First-principles data

At the SCAN+rVV10 level, cubic BaCrF6 in Fm-3m shows a magnetic moment per atom of 0.25 Bohr magnetons per atom.
According to r²SCAN, monoclinic PdCoNiAuIn6 in Pm ((001) biaxial strain, ε_∥ = +3%, ε_⊥ = 0) (remark: doubtful) has a ΔE vs. the undeformed cell of 23.51 meV atom⁻¹.
According to SevenNet-0 (machine-learned potential), Sr2ZrPbO6 in I4/m (remark: without LO-TO splitting) has a top zone-centre optical mode of 706 cm⁻¹.
According to r²SCAN, monoclinic Y2WMoGe2C in Cm has an atomic volume of 18.1 Å³ per atom.
At the r²SCAN level, CoAu6Al in P4/mmm (remark: not the ground state) shows an average DOS within approximately ±0.4 eV of the Fermi level of 0.545 states/eV per atom and a highest spin moment of any atom of 2.135 μ_B.
According to TPSS, orthorhombic NbFeIrNi in Pmmm ((001) biaxial strain, ε = -4.5%) has a magnetic moment per atom of 0.36 Bohr magnetons per atom.
At the r²SCAN level, monoclinic Ti8CdCu3 in C2/m shows an atomic volume of 16.0 Å³ per atom.
At the r2SCAN+rVV10 level, FeC4O4 in Ibam shows an atomic volume of 13.6 Å³ per atom.
According to GLLB-SC, Na2Ta2Se3S in P3m1 (+2% biaxial strain in the (0001) plane) has a calculated smallest valence-to-conduction band gap at the same k-point of 1.212 eV.
Measurements on Zr3AlN (Cmcm) find a = 3.369, b = 11.498, c = 8.982 Å (single crystal, single-crystal X-ray diffraction, on the paper's own axes). At the r²SCAN level, orthorhombic Zr3AlN in Cmcm shows a length of lattice vector a of 3.372 Å, a b lattice parameter of 11.55 Å, a c-axis length of 8.987 Å, a D_calc of 5.973 g/cm³, an average nearest-neighbor distance of 2.395 Å and a minimum first-shell coordination distance d_min of Zr of 2.264 Å.
At the MACE-MPA-0 (machine-learned potential) level, Cu4PdSn in C2 shows a frequency of the lowest Γ-point optical mode (negative values denote imaginary frequencies) of 72.38 cm⁻¹.
According to LDA, Pb4CdS5 in Immm (on the lattice of Pb4CdSe5) has a calculated smallest valence-to-conduction band gap at the same k-point of 0.868 eV.
According to GGA-PBEsol, orthorhombic Mn15Co in Cmmm (remark: doubtful) has an average DOS within approximately ±0.4 eV of the Fermi level of 1.315 states/eV per atom, a spin polarisation in the vicinity of the Fermi level of 3.22 %, a Hill-averaged shear modulus G_H of 80.14 GPa, a Hill-averaged Young's modulus of 197.0 GPa, a highest spin moment of any atom of 1.267 μ_B and a ν (Hill average) of 0.229.
At the vdW-DF-C09 level, tetragonal CaPdCuGa2 in I-4m2 (2.5 GPa) shows a calculated energy gap of 0.00 eV.
According to DSH, monoclinic zinc tungsten oxide (5 GPa) has a calculated smallest valence-to-conduction band gap at the same k-point of 5.271 eV.
According to LDA, rhombohedral Ta2VFe3 in R-3m ((0001) biaxial strain, ε = +1.5%) (remark: doubtful) has a ΔE vs. the undeformed cell of 7.731 meV atom⁻¹ and an average of the two in-plane principal stresses (tension taken as positive) of 6.630 GPa.